formula; symmetry; case; method; remark; result; expt.
laurionite-type BaHOCl; -; neutral vacant O site, 32-atom cell; evGW0@r²SCAN; -; "theoretical largest eigenvalue gap in the neighborhood of the Fermi level 7.088 eV; theoretical ε(lowest unoccupied) − ε(highest occupied) 7.088 eV"; -
CaMg5P4; P-3m1; neutral P vacancy (next to 3 Ca and 4 Mg), 40-atom cell; r²SCAN+D4; doubtful; theoretical largest eigenvalue gap in the neighborhood of the Fermi level 0.816 eV; -
La₂Se₃ (dilanthanum triselenide); P2₁/m; neutral vacant Se site (6-fold site), 30-atom cell; r2SCAN; doubtful: a label or description may not fit the structure that was computed; theoretical largest eigenvalue gap in the neighborhood of the Fermi level 1.081 eV; undoped La2Se3 (I-43d): band gap = 2.3 eV
PdRb₂F₃Cl; Amm2; -; HSE06; doubtful; theoretical largest eigenvalue gap in the neighborhood of the Fermi level 3.618 eV; -
AlIn₄P₂As₃; Imm2; -; HSE06; -; "theoretical largest eigenvalue gap in the neighborhood of the Fermi level 1.093 eV; theoretical ε(lowest unoccupied) − ε(highest occupied) 1.093 eV"; -
ilmenite-type ZnTiO3; R-3; Y substituting for Ti, 1 in 8; r2SCAN; -; "theoretical largest eigenvalue gap in the neighborhood of the Fermi level 3.279 eV; theoretical ε(lowest unoccupied) − ε(highest occupied) 0.000 eV"; undoped ZnTiO3 (R-3): band gap = 3.06 eV
Pb₂GeBr₆; P3̄1m; neutral vacant Pb site, 27-atom cell; LDA; -; "theoretical largest eigenvalue gap in the neighborhood of the Fermi level 1.907 eV; theoretical ε(lowest unoccupied) − ε(highest occupied) 0.000 eV"; -
InPO₄ (indium orthophosphate); I4₁/amd; Ge atom occupying an In lattice site, 1 in 6; HSE06; doubtful; theoretical largest eigenvalue gap in the neighborhood of the Fermi level 1.196 eV; undoped InPO4 (orthorhombic, Cmcm): band gap = 4.5 eV
In₃P₂As; P6₃mc; -; HSE06; -; "theoretical largest eigenvalue gap in the neighborhood of the Fermi level 1.007 eV; theoretical ε(lowest unoccupied) − ε(highest occupied) 1.007 eV"; -
2H-gallium monosulfide; -; -; GW (G0W0 from r²SCAN); -; "theoretical largest eigenvalue gap in the neighborhood of the Fermi level 2.616 eV; theoretical ε(lowest unoccupied) − ε(highest occupied) 2.616 eV"; band gap = 2.4 eV (approximate)
HfGeO₄ (hafnium germanate); C2/c; In atom occupying a Hf lattice site, 1 in 4; SCAN+rVV10; -; "theoretical largest eigenvalue gap in the neighborhood of the Fermi level 4.104 eV; theoretical ε(lowest unoccupied) − ε(highest occupied) 0.000 eV"; -
FeSi-type ruthenium monosilicide; -; Mo atom occupying a Ru lattice site, 1 in 16; HSE06; -; "theoretical largest eigenvalue gap in the neighborhood of the Fermi level 0.337 eV; theoretical ε(lowest unoccupied) − ε(highest occupied) 0.000 eV"; undoped RuSi (P213): band gap = 0.26 eV (electrical transport)
InNaCs₂H₆; Fm3̄m; -; PBE0; -; "theoretical largest eigenvalue gap in the neighborhood of the Fermi level 2.894 eV; theoretical ε(lowest unoccupied) − ε(highest occupied) 2.894 eV"; -
CrNa₃H₆; R3̄; -; optPBE-vdW; -; "theoretical largest eigenvalue gap in the neighborhood of the Fermi level 2.113 eV; theoretical ε(lowest unoccupied) − ε(highest occupied) 2.113 eV"; -
thortveitite-type indium digermanate; -; Y atom occupying an In lattice site, 1 in 6; r²SCAN+rVV10; -; "theoretical largest eigenvalue gap in the neighborhood of the Fermi level 2.986 eV; theoretical ε(lowest unoccupied) − ε(highest occupied) 2.986 eV"; undoped In2Ge2O7 (C2/m): band gap = 4.43 eV
Cs8SeCl5Br2; Imma; middle pair; HSE06; -; "theoretical largest eigenvalue gap in the neighborhood of the Fermi level 2.611 eV; theoretical ε(lowest unoccupied) − ε(highest occupied) 1.388 eV; net spin magnetization integrated over the cell 2 μ_B; largest local magnetic moment (spin contribution) 0.866 μ_B; energy change ΔE on forming the pair from isolated defects 0.022 eV"; -
Ag₂MgGeS₄; Pmn2₁; neutral vacant Mg site, 32-atom cell; PBEsol+D3; -; "theoretical largest eigenvalue gap in the neighborhood of the Fermi level 1.304 eV; theoretical ε(lowest unoccupied) − ε(highest occupied) 0.000 eV"; -
monazite-type CaSeO4; P21/c; -; HSE06; -; "theoretical largest eigenvalue gap in the neighborhood of the Fermi level 5.675 eV; theoretical ε(lowest unoccupied) − ε(highest occupied) 5.675 eV"; -
orthorhombic dibarium silicate; -; -; AM05; -; "theoretical largest eigenvalue gap in the neighborhood of the Fermi level 4.861 eV; theoretical ε(lowest unoccupied) − ε(highest occupied) 4.861 eV"; -
La2Sn2O7; Fd-3m; Si substituting for Sn, 1 in 8; GW (G0W0 from r²SCAN); -; "theoretical largest eigenvalue gap in the neighborhood of the Fermi level 4.669 eV; theoretical ε(lowest unoccupied) − ε(highest occupied) 4.669 eV"; undoped La2Sn2O7 (pyrochlore, Fd-3m): band gap = 4.3 eV
Sr4As2Te; I41/amd; -; r²SCAN+rVV10; -; "theoretical largest eigenvalue gap in the neighborhood of the Fermi level 1.502 eV; theoretical ε(lowest unoccupied) − ε(highest occupied) 1.502 eV"; -
Cu₂CoGeS₄ (copper cobalt germanium sulfide); I4̄2m; Ag atom occupying a Cu lattice site, 1 in 8; HSE06; not the ground state; "theoretical largest eigenvalue gap in the neighborhood of the Fermi level 1.579 eV; theoretical ε(lowest unoccupied) − ε(highest occupied) 1.579 eV; net spin magnetization integrated over the cell 12 μ_B; largest local magnetic moment (spin contribution) 2.573 μ_B"; -
CdRbGeAs₂; P1̄; neutral interstitial Xe atom, 40-atom cell; HSE06; -; "theoretical largest eigenvalue gap in the neighborhood of the Fermi level 1.271 eV; theoretical ε(lowest unoccupied) − ε(highest occupied) 1.271 eV"; -
Pb₃SSeTe; P2₁/m; As atom occupying a Se lattice site, 1 in 4; HSE06; -; "theoretical largest eigenvalue gap in the neighborhood of the Fermi level 0.968 eV; theoretical ε(lowest unoccupied) − ε(highest occupied) 0.000 eV"; -
MnLa₄OS₆; P6₃mc; -; HSE12s; not the ground state; "theoretical largest eigenvalue gap in the neighborhood of the Fermi level 3.385 eV; theoretical ε(lowest unoccupied) − ε(highest occupied) 3.385 eV; largest local magnetic moment (spin contribution) 4.595 μ_B"; -
K2H2FeOF5; C2/c; -; HSE12; -; "theoretical largest eigenvalue gap in the neighborhood of the Fermi level 6.052 eV; theoretical ε(lowest unoccupied) − ε(highest occupied) 6.052 eV; largest local magnetic moment (spin contribution) 4.286 μ_B"; -
GeS₂ (germanium disulphide); P4₂/nmc; Au atom occupying a Ge lattice site, 1 in 8; DD-RSH-CAM; doubtful: the moment doesn't fit the electron count, so bands are partly filled on this k-mesh; "theoretical largest eigenvalue gap in the neighborhood of the Fermi level 0.477 eV; theoretical ε(lowest unoccupied) − ε(highest occupied) 0.000 eV; net spin magnetization integrated over the cell 1.5 μ_B; largest local magnetic moment (spin contribution) 0.166 μ_B"; undoped GeS2 (phase not stated): band gap = 3.4 eV
W3MoS3Te5; P1; neutral H interstitial, 24-atom cell; optB88-vdW; -; "theoretical largest eigenvalue gap in the neighborhood of the Fermi level 0.221 eV; theoretical ε(lowest unoccupied) − ε(highest occupied) 0.000 eV"; -
rock salt zinc monoxide; Fm3̄m; Ca atom occupying a Zn lattice site, 12.5% Ca; AM05; -; "theoretical largest eigenvalue gap in the neighborhood of the Fermi level 0.868 eV; theoretical ε(lowest unoccupied) − ε(highest occupied) 0.868 eV"; undoped ZnO (P63mc): band gap = 3.37 eV (powder, 10 K, photoluminescence)
ordered Sn₀.₇₅Ge₀.₂₅Se; Pm; In atom occupying a Ge lattice site, 1 in 4; r²SCAN+rVV10; -; "theoretical largest eigenvalue gap in the neighborhood of the Fermi level 0.659 eV; theoretical ε(lowest unoccupied) − ε(highest occupied) 0.000 eV"; -
ScNaCs₂H₆; Fm3̄m; neutral Na on the Sc site, 40-atom cell; PBEsol; -; "theoretical largest eigenvalue gap in the neighborhood of the Fermi level 2.190 eV; theoretical ε(lowest unoccupied) − ε(highest occupied) 0.100 eV"; -
La2TaNbO8; C2; neutral Ta interstitial, 24-atom cell; MS0; -; "theoretical largest eigenvalue gap in the neighborhood of the Fermi level 2.777 eV; theoretical ε(lowest unoccupied) − ε(highest occupied) 0.209 eV"; -